Relaxed structures from a DFT study of Ce on Ga's site in Ga2O3 (C2/m)

They can include metastable forms and reference structures, such as a clean host or a free molecule. Learned potentials proposed many of the starting structures, and made any amorphous part.

A periodic cell (CeGa31O48, charge +1), relaxed in DD-RSH-CAM with forces of up to 0.11 eV/Å left:
80
Lattice="7.5168 1.5199 -5.6385 -6.1282 7.5993 -0.0024 4.7396 7.5993 5.6432" pbc="T T T"
O 3.431 6.073 -5.274
Ga 5.298 2.999 -4.622
Ga 5.335 5.958 -4.617
O 7.203 3.053 -4.29
O 1.064 7.563 -4.279
Ga 8.214 4.547 -3.982
Ga 2.077 6.065 -3.994
Ga 1.966 9.106 -3.993
O 4.995 1.494 -3.46
O 4.995 4.49 -3.445
O 4.941 7.346 -3.31
O 2.5 3.053 -2.217
O 2.474 6.084 -2.209
O 8.672 7.574 -2.162
O 2.535 9.103 -2.245
O 2.509 12.145 -2.205
Ga 5.456 4.526 -1.678
Ga -0.688 6.059 -1.695
Ga -0.699 9.125 -1.696
O 6.377 9.118 -1.553
Ga 5.453 10.715 -1.552
Ga 5.455 7.521 -1.547
O 0.28 4.55 -1.372
O 0.305 10.614 -1.387
O 6.442 6.027 -1.322
O 0.248 7.597 -1.342
O 6.433 12.212 -1.328
Ga 2.158 1.555 -1.067
Ga 2.193 4.569 -1.061
Ga 2.183 7.598 -1.059
Ga 8.325 9.115 -1.052
Ga 2.209 10.63 -1.063
Ga 8.337 6.048 -1.024
O 4.108 4.581 -0.388
O -2.052 5.974 -0.413
O 10.212 9.113 -0.37
O -2.055 9.228 -0.414
O 4.082 13.664 -0.371
O 4.086 7.603 -0.342
O 4.09 10.643 -0.341
O 2.088 6.061 0.338
O -4.215 7.6 0.329
O 2.087 9.139 0.321
O 8.145 10.617 0.347
O 2.039 3.052 0.358
O 8.154 7.608 0.356
O 2.048 12.148 0.367
Ga 3.957 6.121 1.034
Ga 3.951 9.128 1.044
Ga -2.183 10.762 1.005
Ga 3.911 15.176 1.018
Ga 3.918 12.155 1.053
Ce -2.155 7.597 1.224
O 5.861 9.116 1.316
O -0.264 4.571 1.384
O 5.854 6.102 1.378
O -0.022 7.6 1.411
O -0.265 10.631 1.367
O 5.828 12.15 1.37
Ga 0.695 12.173 1.644
Ga 0.85 6.01 1.691
Ga 6.846 7.61 1.681
Ga 0.847 9.191 1.681
Ga 6.819 10.642 1.656
O 3.611 4.627 2.191
O 3.586 7.623 2.198
O 3.587 10.632 2.202
O 3.582 13.671 2.189
O -2.573 9.371 2.319
O 1.115 12.155 3.423
O 1.149 9.138 3.467
O 1.133 15.211 3.458
Ga 4.034 7.61 3.973
Ga 4.034 10.644 3.973
Ga -2.098 12.182 3.97
O 5.011 9.129 4.242
O -1.12 13.691 4.258
Ga 0.81 10.655 4.602
Ga 0.774 13.655 4.564
O 2.692 10.617 5.272

A periodic cell (CeGa31O48, net moment 1 μB), relaxed in DD-RSH-CAM:
80
Lattice="7.5168 1.5199 -5.6385 -6.1282 7.5993 -0.0024 4.7396 7.5993 5.6432" pbc="T T T"
O 3.418 6.05 -5.273
Ga 5.307 2.99 -4.623
Ga 5.329 5.959 -4.6
O 7.21 3.054 -4.288
O 1.066 7.557 -4.283
Ga 8.219 4.55 -3.979
Ga 2.08 6.061 -3.988
Ga 1.98 9.102 -4.018
O 5.008 1.487 -3.462
O 5.003 4.46 -3.443
O 4.869 7.227 -3.261
O 2.527 9.097 -2.256
O 2.482 3.054 -2.223
O 2.442 6.079 -2.201
O 2.488 12.15 -2.198
O 8.68 7.565 -2.149
Ga 5.462 4.529 -1.679
Ga -0.707 6.052 -1.683
Ga -0.713 9.136 -1.686
Ga 5.446 7.504 -1.565
Ga 5.449 10.73 -1.572
O 6.369 9.116 -1.541
O 0.276 4.549 -1.371
O 0.315 10.615 -1.386
O 6.45 6.022 -1.291
O 0.233 7.598 -1.346
O 6.443 12.216 -1.304
Ga 2.167 1.543 -1.061
Ga 2.189 4.561 -1.057
Ga 2.171 7.597 -1.056
Ga 8.322 9.117 -1.062
Ga 2.217 10.627 -1.071
Ga 8.34 6.047 -1.016
O 4.114 4.588 -0.391
O -2.076 5.9 -0.443
O 10.218 9.108 -0.374
O -2.074 9.299 -0.448
O 4.088 13.66 -0.375
O 4.085 7.609 -0.343
O 4.097 10.65 -0.341
O 2.1 6.051 0.331
O -4.275 7.594 0.259
O 2.103 9.159 0.311
O 2.023 3.071 0.351
O 8.162 7.609 0.358
O 8.147 10.604 0.351
O 2.052 12.151 0.376
Ga 3.959 6.128 1.022
Ga 3.954 9.132 1.036
Ga -2.189 10.757 1.01
Ga 3.918 15.172 1.02
Ga 3.921 12.153 1.052
Ce -2.141 7.591 1.276
O 5.86 9.116 1.312
O -0.255 4.577 1.394
O 5.856 6.107 1.374
O 0.083 7.608 1.418
O -0.253 10.628 1.365
O 5.825 12.147 1.372
Ga 0.69 12.175 1.643
Ga 0.868 6.016 1.697
Ga 6.849 7.612 1.673
Ga 0.871 9.195 1.687
Ga 6.817 10.642 1.652
O 3.616 4.652 2.182
O 3.592 7.631 2.196
O 3.588 10.632 2.204
O 3.592 13.668 2.188
O -2.63 9.488 2.363
O 1.101 12.152 3.417
O 1.151 15.21 3.438
O 1.161 9.153 3.482
Ga 4.045 7.606 3.971
Ga 4.03 10.644 3.978
Ga -2.093 12.17 3.957
O 5.01 9.132 4.227
O -1.12 13.681 4.239
Ga 0.814 10.663 4.612
Ga 0.781 13.663 4.57
O 2.696 10.605 5.283

A periodic cell (CeGa31O48, charge -1), relaxed in DD-RSH-CAM with forces of up to 0.11 eV/Å left:
80
Lattice="7.5168 1.5199 -5.6385 -6.1282 7.5993 -0.0024 4.7396 7.5993 5.6432" pbc="T T T"
O 3.423 6.064 -5.282
Ga 5.287 2.995 -4.623
Ga 5.322 5.954 -4.622
O 7.191 3.051 -4.293
O 1.053 7.561 -4.285
Ga 8.211 4.546 -3.987
Ga 2.073 6.063 -3.997
Ga 1.962 9.105 -3.995
O 4.986 1.491 -3.461
O 4.985 4.485 -3.449
O 4.923 7.331 -3.306
O 2.496 3.054 -2.221
O 2.475 6.083 -2.213
O 8.663 7.573 -2.171
O 2.538 9.103 -2.248
O 2.502 12.144 -2.209
Ga 5.443 4.522 -1.682
Ga -0.707 6.062 -1.691
Ga -0.716 9.117 -1.691
O 6.363 9.119 -1.572
Ga 5.438 10.717 -1.55
Ga 5.446 7.519 -1.544
O 0.273 4.555 -1.375
O 0.25 7.595 -1.355
O 0.297 10.608 -1.389
O 6.436 6.022 -1.329
O 6.424 12.215 -1.333
Ga 2.16 1.553 -1.074
Ga 2.185 4.569 -1.066
Ga 2.179 7.597 -1.066
Ga 8.323 9.114 -1.061
Ga 2.2 10.628 -1.067
Ga 8.334 6.048 -1.031
O 4.099 4.579 -0.389
O -2.061 5.984 -0.401
O 10.206 9.113 -0.369
O -2.063 9.218 -0.403
O 4.075 13.667 -0.372
O 4.078 7.6 -0.338
O 4.078 10.646 -0.336
O 2.031 3.06 0.348
O 2.072 6.063 0.331
O -4.22 7.599 0.325
O 8.145 7.608 0.344
O 2.073 9.138 0.317
O 8.137 10.615 0.338
O 2.036 12.151 0.359
Ga 3.941 6.125 1.035
Ga 3.934 9.13 1.046
Ga -2.193 10.765 0.998
Ga 3.897 15.173 1.019
Ga 3.904 12.154 1.053
Ce -2.187 7.596 1.271
O 5.845 9.117 1.31
O -0.281 4.564 1.377
O 5.839 6.104 1.374
O -0.054 7.6 1.395
O -0.28 10.635 1.36
O 5.814 12.15 1.366
Ga 0.687 12.175 1.642
Ga 0.829 6.009 1.682
Ga 6.839 7.611 1.674
Ga 0.828 9.191 1.675
Ga 6.813 10.643 1.65
O 3.603 4.631 2.187
O 3.574 7.626 2.199
O 3.578 10.633 2.202
O 3.571 13.671 2.189
O -2.593 9.386 2.322
O 1.111 12.157 3.421
O 1.14 9.138 3.462
O 1.133 15.212 3.452
Ga 4.026 7.612 3.973
Ga 4.025 10.645 3.972
Ga -2.107 12.187 3.966
O 5.01 9.132 4.243
O -1.12 13.694 4.254
Ga 0.803 10.654 4.596
Ga 0.775 13.66 4.56
O 2.687 10.617 5.272

A periodic cell (CeGa31O48, charge -1, net moment 2 μB), relaxed in DD-RSH-CAM:
80
Lattice="7.5168 1.5199 -5.6385 -6.1282 7.5993 -0.0024 4.7396 7.5993 5.6432" pbc="T T T"
O 3.409 6.046 -5.276
Ga 5.292 2.988 -4.624
Ga 5.315 5.955 -4.606
O 7.195 3.054 -4.29
O 1.052 7.557 -4.284
Ga 8.211 4.551 -3.984
Ga 2.071 6.061 -3.993
Ga 1.97 9.103 -4.021
O 4.997 1.486 -3.462
O 4.989 4.459 -3.444
O 4.861 7.221 -3.263
O 2.528 9.098 -2.261
O 2.475 3.055 -2.225
O 2.439 6.077 -2.206
O 8.672 7.565 -2.157
O 2.484 12.149 -2.203
Ga 5.451 4.523 -1.681
Ga -0.721 6.057 -1.682
Ga -0.724 9.128 -1.684
Ga 5.439 7.503 -1.565
O 6.359 9.115 -1.555
Ga 5.44 10.729 -1.57
O 0.267 4.553 -1.376
O 0.232 7.596 -1.35
O 0.307 10.61 -1.391
O 6.443 6.018 -1.3
O 6.432 12.219 -1.306
Ga 2.165 1.544 -1.065
Ga 2.179 4.562 -1.06
Ga 2.168 7.596 -1.066
Ga 8.317 9.116 -1.067
Ga 2.208 10.626 -1.076
Ga 8.334 6.046 -1.023
O 4.103 4.585 -0.396
O -2.085 5.912 -0.439
O 10.21 9.111 -0.375
O -2.082 9.289 -0.443
O 4.079 13.663 -0.376
O 4.077 7.604 -0.343
O 4.086 10.651 -0.339
O 2.015 3.074 0.347
O 2.087 6.055 0.326
O -4.283 7.594 0.26
O 2.093 9.156 0.306
O 8.137 10.605 0.347
O 8.152 7.611 0.353
O 2.042 12.152 0.369
Ga 3.947 6.131 1.024
Ga 3.941 9.133 1.036
Ga -2.198 10.761 1.003
Ga 3.902 15.17 1.021
Ga 3.908 12.153 1.051
Ce -2.166 7.59 1.295
O 5.847 9.117 1.309
O -0.272 4.575 1.388
O 5.844 6.108 1.369
O 0.059 7.61 1.413
O -0.265 10.632 1.359
O 5.812 12.148 1.37
Ga 6.809 10.643 1.65
Ga 0.683 12.176 1.64
Ga 0.85 6.016 1.689
Ga 6.84 7.613 1.669
Ga 0.858 9.198 1.681
O 3.61 4.652 2.18
O 3.58 7.632 2.194
O 3.578 10.633 2.202
O 3.578 13.668 2.188
O -2.631 9.493 2.361
O 1.093 12.156 3.417
O 1.141 15.213 3.434
O 1.151 9.154 3.477
Ga 4.036 7.61 3.969
Ga 4.022 10.645 3.976
Ga -2.103 12.177 3.956
O 5.006 9.135 4.229
O -1.124 13.687 4.239
Ga 0.805 10.664 4.608
Ga 0.778 13.669 4.567
O 2.688 10.608 5.278
